Computed values

formula & space group & system & theory & remark & result & lab value \\
\hline
monoclinic CuScSrTe$_{3}$ & No. 11 & - & HSE03 & - & calculated widest band gap in the vicinity of the Fermi level 0.767 eV; calculated energy gap between occupied and unoccupied states 0.767 eV & - \\
tetragonal Co$_{5}$FeZn$_{2}$ & No. 139 & (1 0 0) facet, 9.8 Å thick film & DFT-PBEsol & - & E$_{vac}$ − E$_{F}$ 4.95 eV & - \\
tetragonal GaMgPd$_{2}$Sr & No. 119 & neutral Sr self-interstitial, 25-atom simulation cell, with respect to the elemental phases & OFR2 & doubtful: it includes the strain energy of another functional's geometry & defect formation enthalpy ΔH$_{f}$ 2.27 eV & - \\
cubic Fe$_{13}$Si$_{3}$ & No. 221 & neutral Fe vacancy (site 2 of 4), periodic cell with 32 atoms & DFT-r2SCAN & - & N(E) within ~0.4 eV of E$_{F}$ 0.651 states/eV per atom; spin polarisation in the vicinity of the Fermi level -33.79 %; net μ$_{spin}$ per cell 54.99 Bohr magnetons; maximum local spin moment 2.672 Bohr magnetons & - \\
LaAu2ZnAl & I-4m2 & - & MS-PBEl & doubtful: it includes the strain energy of another functional's geometry & ΔE$_{f}$ -0.74 eV/atom & - \\
GaAlAsSb & Pmc21 & (010) surface, 14.4 Å film & BEEF-vdW & - & electron affinity (EA) 4.44 eV & - \\
hexagonal Ga$_{2}$NiSc$_{6}$ & No. 189 & neutral Sc vacancy (14-fold site), periodic cell with 27 atoms & DFT-r2SCAN & - & largest host-atom relaxation distance 0.357 Å & - \\
AuAg & Pmma & (001) surface, 20.0 Å film & DFT (LDA) & - & N(E) within ~0.2 eV of E$_{F}$ 0.290 states/eV per atom & - \\
MgNiSi & Pnma & (010) surface, 11.9 Å film & r2SCAN+rVV10 & - & E$_{vac}$ − E$_{F}$ 4.53 eV & - \\
wolframite-type MgMoO4 & P2/c & (001) surface, 9.8 Å film & TM & - & calculated lowest direct band-gap energy E$_{dir}$ 3.352 eV & MgMoO4 (C2/m): optical gap 4.97 eV (the energy at which the edge's Urbach tails converge, from 100 to 500 K, by optical absorption, on a single crystal) \\
SrPb3Ti2O8 & Amm2 & - & PET-OMat-S (machine-learned potential) & - & maximum zone-centre vibrational frequency of the computational cell 761.2 cm⁻¹ & - \\
Li6AsPS2Se6 & Cm & - & DFT-PBEsol & - & ΔE$_{f}$ -0.75 eV/atom & - \\
orthorhombic Al$_{8}$Co$_{4}$Sc & No. 71 & substitutional Pb on the Al site (next to 5 Al, 4 Co and 1 Sc), 1 of 16 replaced & DFT-PBEsol & doubtful: it relaxed to a cell whose proportions differ from the given one's by over 8% & substitution energy E$_{sub}$ 1.81 eV & - \\
NiIn6 & P4/mmm & - & DFT-r2SCAN & doubtful: the k-mesh, or the interpolation on it, may be too coarse & unit cell dimension a 4.494 Å; cell parameter along the c axis 8.074 Å; mean distance to the closest neighbouring atom 2.845 Å & - \\
hexagonal NbS$_{2}$ & No. 187 & - & r2SCAN+rVV10 & - & N(E) within ~0.4 eV of E$_{F}$ 0.699 states/eV per atom & - \\
Br$_{2}$SeSr$_{2}$ & - & isolated sheet & DFT-HSE06 & - & electron affinity (EA) 2.86 eV & - \\